Crystal  Space group  experimental value  Functional  Remark  Result
full-Heusler Ni2HfSn  Fm-3m  Debye temperature 280 K (calorimetric, low-temperature specific heat)  PBE  -  P-wave velocity 4.43 km s⁻¹; speed of sound (shear) 2.07 km s⁻¹; Debye temperature (Θ$_D$) 274 K
chalcopyrite CuGaS2  I-42d  -  PBE0  the highest polar mode's  transverse optical phonon frequency at the Γ point 367 1/cm